Crystal & Space group & System & Functional & Remark & V/N [Å^3/atom] & experiment \\
\hline
SrCaTi2O6 & Imm2 & - & r2SCAN+D3(BJ) & - & 11.5 & - \\
PdPt7Ge2 & Cm & - & optB86b-vdW & - & 16.3 & - \\
Tl2CdF4 & I4/mmm & - & rev-vdW-DF2 & - & 19.2 & - \\
BaWN3 & C2/m & - & PET-OMAD-S (machine-learned potential) & - & 16.7 & - \\
Cu2GaS3 & Cm & - & PBEsol & - & 17.8 & - \\
InGaBP3 & P63mc & -3% (0001) biaxial strain & PBEsol & - & 17.8 & - \\
Al3BN2P2 & P-4m2 & - & r2SCAN & - & 12.8 & - \\
ordered Sn0.25Ge0.75 & R-3m & - & LDA & - & 24.5 & - \\
Hf2Ti2SSe7 & P3m1 & - & optB86b-vdW & - & 22.8 & - \\
Ga4Sb3As & R3m & - & PBEsol & - & 27.1 & - \\
NbOCl2Br & C2/m & - & HSE06+D3(BJ) & - & 23.3 & - \\
KNbS2 & P63/mmc & - & BEEF-vdW & - & 20.6 & volume 19.65 Å³/atom (diffraction) \\
CaLaPd2As2 & P-3m1 & +1.2% uniaxial strain along [11-20] & PBEsol & - & 21.3 & - \\
Zn2Cd3S3Te2 & C2 & - & Stillinger-Weber (force field) & - & 26.0 & - \\
Hf3C & Immm & - & PBEsol & - & 17.8 & - \\
RuNiCuAl2 & I4mm & +2.4% uniaxial strain along [110] & PBEsol & - & 12.5 & - \\
F & Fmmm & P = 2 GPa & SevenNet-l3i5+D3(BJ) (machine-learned potential) & doubtful: it relaxed to a cell whose proportions differ from the given one's by over 8% & 11.5 & - \\
Ag2InBO4 & I-4 & - & PBEsol & - & 12.3 & - \\
Y2S2Te & Immm & - & r2SCAN & - & 30.3 & - \\
ordered ZnSe0.5Te0.5 & P3m1 & - & HSE06 & - & 26.0 & - \\
CaCuAs & P63/mmc & - & r2SCAN & - & 19.8 & - \\
In2GaSe3 & C2/m & - & r2SCAN+D3(BJ) & - & 27.8 & - \\
CuGaI4 & I-4 & P = 2 GPa & PBEsol+D3(BJ) & - & 29.7 & CuGaI4 (I-4) at ambient pressure: volume 35.91 Å³/atom (diffraction) \\
AgAlO2 & Pna21 & - & HSE06 & - & 12.8 & volume 12.73 Å³/atom (diffraction) \\